First-principles data

With SevenNet-0 (machine-learned potential), we obtain for MoTeC2Se2 (space group P2/m, No. 10) (remark: doubtful: it relaxed to a cell whose proportions differ from the given one's by over 8%) a bulk modulus of 73 GPa.

With DFT-PBE, we obtain for Ga2S3 (space group R-3c) (+3.6% biaxial strain in the (0001) plane) (remark: without LO-TO splitting) a top optical phonon of 318 cm⁻¹. When unstrained Ga2S3 (Cc) is measured, the highest zone-centre phonon is 411 cm⁻¹ (powder, infrared spectroscopy).

Calculations on Sn3Ge3N8 (space group C2, No. 5) (uniaxial ε_[100] = +1%, ε⊥ = 0) with DFT-r2SCAN yield a mean distance to the nearest neighbour of 1.891 Å, a shortest distance from Sn to its first shell of neighbours of 2.019 Å and a longest distance from Sn to its first shell of neighbours of 2.074 Å.

Calculations on Cu2InAlO4 (space group P2/m, No. 10) with GW (G0W0@PBE) yield a theoretical band gap of 2.27 eV.

Calculations on CuBi (space group P63/mmc, No. 194) with SevenNet-l3i5 (machine-learned potential) yield a volume of 21.8 Å³ per atom.

With PET-OMat-S (machine-learned potential), we obtain for nickel(II) sulfide (space group Fm-3m, No. 225) (uniaxial [111] strain of +4.5%) an energy relative to the unstrained cell of 5.026 meV/atom and a uniaxial stress, positive in tension of 2.970 GPa.

Calculations on an atomically thin sheet of HfSnSe2Te2 with DFT-PBE yield a density of states within about 0.2 eV of the Fermi level of 0.259 states/eV per atom.

With revPBE, we obtain for BaSi (space group Cmcm) a density of states within about 0.2 eV of the Fermi level of 0.304 states/eV per atom and a mean Fermi velocity of 3.397 10⁵ m/s.

Calculations on RbPb2PBr2 (space group P-6m2, No. 187) (ε_biax = -1% in the (0001) plane) with DFT-PBEsol yield a volume of 30.9 Å³ per atom.

Calculations on NbSi5C5Sn (space group Pm, No. 6) with DFT-PBEsol yield a mean distance from the Nb site to its 4 nearest neighbours of 2.346 Å.

Calculations on TlAlAs2 (space group P4/mmm, No. 123) (3 GPa) with PET-MAD-S 1.6 (machine-learned potential) (remark: without LO-TO splitting) yield a top optical phonon of 249 cm⁻¹.

With SevenNet-0 (machine-learned potential), we obtain for Mg3CdZn4O8 (space group Pm, No. 6) (ε_biax = +1.2% in the (001) plane) a volume of 13.0 Å³ per atom.